Calculated properties

Within DFT-r2SCAN, wurtzite ZnO (P6₃mc, hexagonal) is found to have a bulk elastic modulus of 150 GPa. Experiment gives it a bulk modulus of 143 GPa.